- LaGd2SnO (P4/mmm): PBEsol+SOC (remark: not the ground state) electronic density of states near the Fermi level (within about 0.2 eV) 1.331 states/eV per atom, maximum spin magnetic moment on a single atom 6.742 μB, largest orbital moment magnitude on any atom 0.117 μB
- Sc2Hf2CoIrCu2 (P-4m2): PBEsol average volume per atom 16 Å³/atom
- YLuAl2O6 (P4/mmm), in the unit cell of LaLuAl2O6: WC computed minimum vertical band gap 3.130 eV
- MnCoZn4 (Immm), in the unit cell of MnRuZn4: HSE12 magnetization M 1.0 μB/atom
- La9Co2Sn3 (P-3m1): SG4 electronic density of states near the Fermi level (within about 0.4 eV) 0.847 states/eV per atom
- Ag2CuIn2 (C2/m), +3% equibiaxial strain in (010), other strain components zero: PET-MAD-S 1.6 (machine-learned potential) strain energy 14.01 meV per atom, mean in-plane stress σ_∥ (positive = tensile) 3.692 GPa
- VCu3 (P63/mmc): BLYP electronic density of states near the Fermi level (within about 0.2 eV) 0.926 states/eV per atom, maximum spin magnetic moment on a single atom 1.937 μB
- TaNO (C2/m), +2.25% shear strain between [100] and [010]: HSE06 computed energy band gap 3.3 eV; vs lab value: unstrained TaNO (C2/m): band gap 2.03 eV (powder, optical)
- C4H12F4O2Se2Sn2 (P-1), P = 2 GPa: r2SCAN+D3(BJ)-ATM computed minimum vertical band gap 4.094 eV
- Li3BiTe4 (I4/mmm): MS2 electronic density of states near the Fermi level (within about 0.2 eV) 0.875 states/eV per atom
- PuSn2 (Cmmm): HSE06 (remark: doubtful: it relaxed to a cell whose proportions differ from the given one's by over 8%) average volume per atom 27 Å³/atom
- Rb2NaNF6 (Fm-3m): r2SCAN average volume per atom 14 Å³/atom